raspite-type PbWO4: theory against experiment

Density. In the lab it is 8.46 g/cm³ (raspite, monoclinic, 298 K). Calculations give 8.5 g/cm³ with r2SCAN+rVV10, 8.31 g/cm³ with r2SCAN meta-GGA, 8.16 g/cm³ with HSE06 hybrid DFT, 7.961 g/cm³ with DFT (PBE) and 8.3 g/cm³ with r2SCAN+U.

Volume. In the lab it is 14.89 Å³/atom (diffraction). Calculations give 15.16 Å³/atom with r2SCAN meta-GGA, 14.79 Å³/atom with r2SCAN+rVV10, 15.97 Å³/atom with PET-OMat-S (machine-learned potential), 15.82 Å³/atom with DFT (PBE), 15.43 Å³/atom with HSE06 hybrid DFT and 15.16 Å³/atom with r2SCAN+U.

Band gap. Measurements give 3.75 eV (optical gap, 6 K, exciton band from reflectance with Kramers-Kronig analysis). Calculations give 4.23 eV with an optimally tuned hybrid with spin-orbit coupling, 2.64 eV with DFT (PBE), 4.43 eV with DD-r2SCANH with spin-orbit coupling, 4.58 eV with DD-RSH-CAM with spin-orbit coupling, 3.13 eV with r2SCAN meta-GGA, 3.21 eV with r2SCAN+U, 3.93 eV with HSE06 hybrid DFT, 2.55 eV with DFT (PBEsol) and 3.08 eV with r2SCAN+rVV10.

Highest zone-center phonon (calculated without LO-TO splitting). Measurements give 870 cm⁻¹ (Raman spectroscopy). Calculations give 889 cm⁻¹ with r2SCAN meta-GGA.